1. BeCd₄Se₈Zn₃ (Pm): r²SCAN+D4 computed band gap 1.60 eV
2. HgNa₃ (Fm-3m): DFT (LDA) lowest optical phonon at the zone centre (negative if imaginary) 94.64 cm⁻¹
3. BN (F-43m): DFT-PBEsol (remark: without LO-TO splitting) highest zone-center phonon 1046 cm-1 [experiment: highest zone-centre phonon = 1055 cm⁻¹ (zinc blende, UV Raman)]
4. CdTe₂Zn (P-4m2): DFT-r2SCAN lowest optical phonon at the zone centre (negative if imaginary) 45.74 cm⁻¹
5. InSe₄Ta (Cmmm): DFT-PBEsol (remark: without LO-TO splitting) highest zone-center phonon 239 cm-1
6. InGa6As2Sb5 (R3m): PBE+D3 volume 28.8 Å³/atom
7. Ga₂SeTe₂, two-dimensional crystal, on the lattice of Sc2SeTe2: DFT-PBE work function 5.30 eV
8. GaLu₃O₆ (R3): DFT-PBE formation energy -3.03 eV/atom